First-principles data

- LaZrPd2Ge2 (P-3m1): SevenNet-0 (machine-learned potential) c44 23.44 GPa, ν_VRH 0.391, polycrystalline longitudinal elastic wave velocity vl 4.036 km/s, transverse elastic wave velocity in the polycrystal 1.706 km/s, Debye temperature from elastic wave velocities 209.9 K
- Ca3Sc4O9 (R-3): DFT-PBEsol (remark: without LO-TO splitting) ω_max(Γ) 769 cm^-1
- In3BP4 (Pmm2): hybrid DFT (HSE06) computed bandgap 1.08 eV
- KNaTeBr4Cl2 (C2): DFT (LDA) (remark: doubtful: it relaxed to a cell whose proportions differ from the given one's by over 8%) ΔEf -1.28 eV/atom
- LiAsN2 (I-42d): DFT-PBEsol static dielectric constant 9.6
- NbVMo (P3m1): rev-vdW-DF2 V/N 15.7 Å³/atom
- LaInSiSn (Pmmm): DFT (r2SCAN) crystallographic density Dx 6.661 g/cm^3, average nearest-neighbor distance 3.210 Å, a-axis length 4.504 Å, b-axis length 4.574 Å, unit-cell parameter c 4.847 Å, average distance from the Si site to its 12 nearest neighbors 3.283 Å
- PdBaAs (P-6m2): DFT-PBEsol electronic density of states near the Fermi level (within about 0.2 eV) 0.685 states/eV per atom, mean magnitude of the group velocity on the Fermi surface 4.110 10⁵ m/s, G_VRH 26.40 GPa, Hill Young's modulus EH 70.13 GPa, c11 121.4 GPa, c12 74.87 GPa
- ZrIr2In (I4/mmm): hybrid DFT (HSE06) computed bandgap 0.00 eV
- TiMnSb (P4/nmm): SevenNet-l3i5 (machine-learned potential) ΔEf -0.36 eV/atom
- CuAu-ordered Ga0.5Al0.5N, under 2.5 GPa: DFT-PBEsol V/N 10.8 Å³/atom
- Sc2InGaN4 (Amm2): DFT-PBEsol V/N 13.8 Å³/atom
- LiNa2BiCl6 (R3): hybrid DFT (HSE06) computed direct gap Eg,dir 5.072 eV
- Na2CaMgAs2 (P-4m2): DFT-PBEsol computed direct gap Eg,dir 1.042 eV
- Ca4Ag3AuSb4 (Imm2): DFT-PBEsol electronic density of states near the Fermi level (within about 0.4 eV) 0.114 states/eV per atom
- ordered Cd0.5Hg0.25Mg0.25S0.25Se0.75 (Pm): hybrid DFT (HSE06) computed bandgap 1.50 eV
- BaZrN2 (I-42d): RS-DDH computed bandgap 3.28 eV; vs lab value: BaZrN2 (P4/nmm): band gap 1.97 eV (polycrystal, optical absorption edge)
- GaInNAs (Pmn2_1), biaxial ε∥ = -2%, (001) plane: MS1 electronic density of states near the Fermi level (within about 0.2 eV) 0.025 states/eV per atom, strain energy Es 6.255 meV per atom, average in-plane normal stress (+ tensile, − compressive) -2.652 GPa
- Ti2Ni3 (C2/m): DFT-PBEsol bulk modulus K 182 GPa
- Ni2B (I4/mcm), uniaxial strain ε = +1.2% along [001]: AM05 electronic density of states near the Fermi level (within about 0.2 eV) 0.602 states/eV per atom
- Zn3Ga2Se6 (R3), uniaxial strain ε = -1% along [0001]: DFT-PBEsol (remark: without LO-TO splitting) ω_max(Γ) 250 cm^-1
- CsNa2Sc3Se6 (Cm): DFT-PBEsol V/N 25.2 Å³/atom
- Ta3TiRh2 (P4mm): r²SCAN+SOC electronic density of states near the Fermi level (within about 0.2 eV) 0.803 states/eV per atom
- SnPtS2TeSe (C2/m), +2.4% strain along the [010] axis, no transverse cell relaxation: N12-SX computed bandgap 1.16 eV